DFT results

## La3Al2I2 [C2/m]
DFT-PBE results
largest atomic moment: 0.13 μB
magnetisation: 0.02 T
size of the spin polarisation at Fermi level: 8 %
lead of parallel spins over the best other order: 3 meV per magnetic atom

## brannerite-type manganese metavanadate [C2/m]
DFT-HSE06 results
computed least direct gap: 2.11 eV
experimental value: smallest direct gap = 1.44 eV (powder, diffuse reflectance)

## cadmium disulfate (CdS2O7) [P-1], start: r²SCAN
GW (G0W0@r²SCAN) results
computed band gap: 8.12 eV

## A-site-ordered perovskite LuCu3Fe4O12
r²SCAN+U results
largest atomic moment: 3.91 μB

## LuSc2Pt4In [P4/mmm]
DFT-r2SCAN results
volume: 18.2 Å³/atom

## Cs2TlGaH4 [Amm2]
DFT-HSE06 results
computed least direct gap: 1.12 eV

## iron(II,III) oxide (Fe3O4) [I41/amd], transition: Curie
r²SCAN+U fit to orders, Monte Carlo results
Curie temperature by the fit to orders: 314 K
experimental value: Fe3O4 (magnetite, Fd-3m): Curie temperature = 585 °C (approximate)

## TlSr2I5 [I4/mcm]
DFT-PBE results
magnetic moment: 0.00 μB/atom

## Sr3Ni2O6 [R-3c]
r²SCAN+U results
volume: 12.7 Å³/atom

## RbAg3Te2 [C2/m]
r²SCAN+rVV10 results
density: 6.55 g/cm³
energy above competing phases: -29 meV/atom
cohesive energy: 3.01 eV/atom

## SrFeO2Cl [Cmcm]
r²SCAN+U results
magnetic moment: 0.00 μB/atom

## ScNi2Sb [Fm-3m]
DFT-r2SCAN results
shear modulus: 38 GPa
Young's modulus: 104 GPa